Calculated properties

Q: What does PET-OMAD-S (machine-learned potential) give for the Zn-Al-Sn compound Zn₆AlSn (R3̄m)?
A: The volume is 17 A^3/atom.

Q: What does PBEsol give for the scandium silver sulfide ScAgS₂ (R3m)?
A: The volume is 20 A^3/atom.

Q: What does PET-MAD-S 1.6 (machine-learned potential) give for NbSi₇C₈ (P3m1) (biaxially strained by -1.5% in the (0001) plane)?
A: The volume is 11 A^3/atom.

Q: What does r2SCAN give for HfZrO₄ (hafnium zirconate) (I4₁/a)?
A: The volume is 11 A^3/atom.

Task: estimate the SevenNet-0 (machine-learned potential) result for SrPbSn2O6 (P4/mmm).
Answer: volume 14 A^3/atom

Task: estimate the PBE result for Ru₂Ta₄C₃N₃ (P6̄2m) (biaxially strained by -3% in the (101̄0) plane).
Answer: volume 10 A^3/atom

Q: What does PBE+U give for RbLi7Mn2O6 (C2/m)?
A: The volume is 12 A^3/atom.

Q: What does PBE give for the barium tantalum titanium oxide Ba₃TaTi₂O₉ (P4/mmm) (at 9 GPa)?
A: The volume is 13 A^3/atom.

Experimentally, AuBr (P42/ncm) has a volume of 28.02 Å³/atom (diffraction).
Task: estimate the MACE-MPA-0+D3(BJ) (machine-learned potential) result for AuBr (P42/ncm).
Answer: volume 27 A^3/atom

Task: estimate the PBE result for MgCdS2 (R3m).
Answer: volume 25 A^3/atom

Q: What does MACE-MPA-0 (machine-learned potential) give for TaNbO5 (Cmcm)?
A: The volume is 19 A^3/atom.

Task: estimate the PBE result for La₄S₅O (Cm) (biaxially strained by -2.4% in the (001) plane).
Answer: volume 25 A^3/atom

Q: What does PET-OMat-S (machine-learned potential) give for the Fe-Co-Ni compound FeCoNi (Imm2) (+3% axial strain in the [010] direction)?
A: The volume is 11 A^3/atom.

Task: estimate the SevenNet-l3i5 (machine-learned potential) result for the Ti-Ni-Cu-Al compound TiNiCu₂Al₈ (P422) (biaxially strained by -2.4% in the (110) plane).
Answer: volume 15 A^3/atom

Q: What does PET-OMAD-S+D3(BJ) (machine-learned potential) give for Ga₂BAs₃ (P3m1)?
A: The volume is 19 A^3/atom.

Task: estimate the PET-OMat-S (machine-learned potential) result for the magnesium cadmium zinc sulfide Mg₃Cd₃Zn₂S₈ (C2/m) (at 4.5 GPa).
Answer: volume 18 A^3/atom

Q: What does LDA give for the cobalt palladium antimonide Co₃Pd₃Sb₂ (P4mm)?
A: The volume is 14 A^3/atom.

When Na (Im-3m) is measured, the volume is 37.71 Å³/atom (5 K, diffraction).
Task: estimate the PBEsol result for Na (elemental sodium) (Im3̄m).
Answer: volume 36 A^3/atom

Q: What does r2SCAN give for half-Heusler CoNbSb?
A: The volume is 17 A^3/atom.

Q: What does PBE+D3(BJ) give for the tin molybdenum sulfide SnMoS₄ (P6̄m2) (biaxially strained by -1% in the (0001) plane)?
A: The volume is 19 A^3/atom.

Task: estimate the Stillinger-Weber (force field) result for Zn₂SeTe (R3m).
Answer: volume 26 A^3/atom

Task: estimate the PBE+D3 result for AlBNP (R3m).
Answer: volume 12 A^3/atom

Q: What does rev-vdW-DF2 give for CdSnS2 (P4mm)?
A: The volume is 24 A^3/atom.

Q: What does PBEsol give for BaSrNbPbO6 (Pmmm)?
A: The volume is 15 A^3/atom.

Task: estimate the PET-OMat-S (machine-learned potential) result for the Be-Fe-Ni compound BeFeNi₂ (P4/mmm) (biaxially strained by +2.25% in the (001) plane).
Answer: volume 10 A^3/atom

When unstrained MnTe (P63/mmc) is measured, the volume is 25.25 Å³/atom (diffraction).
Task: estimate the MACE-MPA-0 (machine-learned potential) result for MnTe (manganese monotelluride) (Cmcm) (-1.2% axial strain in the [010] direction) (remark: doubtful: it relaxed to a cell whose proportions differ from the given one's by over 8%).
Answer: volume 24 A^3/atom

Q: What does PET-OMat-S (machine-learned potential) give for the Cu-Cd compound CuCd (Pm3̄m)?
A: The volume is 16 A^3/atom.

Task: estimate the SevenNet-0 (machine-learned potential) result for the palladium nickel germanide PdNi₃Ge₄ (Pm) (-2% axial strain in the [100] direction).
Answer: volume 14 A^3/atom

Task: estimate the rVV10 result for the molybdenum hafnium sulfide MoHfS₄ (P6̄m2).
Answer: volume 20 A^3/atom

Q: What does PBE give for the Ag-Al compound Ag₃Al (I4/mmm)?
A: The volume is 17 A^3/atom.

Q: What does PBE give for Sn₂STe (P4/mmm)?
A: The volume is 29 A^3/atom.

Task: estimate the SevenNet-l3i5 (machine-learned potential) result for SiCO4 (C2221) (at 5 GPa).
Answer: volume 10 A^3/atom